First-principles data

NbInCa2O6 [#14] was studied in r²SCAN, where its high-frequency relative permittivity equals 4.39. Nb2CoO6 [#60] was studied in PBE+D3 (remark: D3 may have made this false), where its high-frequency relative permittivity equals 7.93. orthorhombic AlSmO3 was studied in r2SCAN+D3, where its high-frequency relative permittivity equals 4.10. Within LDA, double perovskite NbYSr2O6 is found to have a high-frequency relative permittivity of 4.65. orthorhombic I [Cmce] was studied in revPBE (remark: it relaxed far from the starting structure), where its high-frequency relative permittivity equals 5.46. Within r2SCAN with independent particles and G0W0's gap, cubic AlP (based on the r2SCAN crystal structure) is found to have a high-frequency relative permittivity of 7.04. When it is measured, the electronic permittivity is 7.5 (zinc-blende). double perovskite TaYbBa2O6 was studied in HSE06, where its high-frequency relative permittivity equals 4.11. Within RPBE, delafossite CuAlO2 [R-3m] is found to have a high-frequency relative permittivity of 5.51. In the lab, it shows an electronic permittivity of 3.6 (single crystal, along c, refractive index from interference fringes).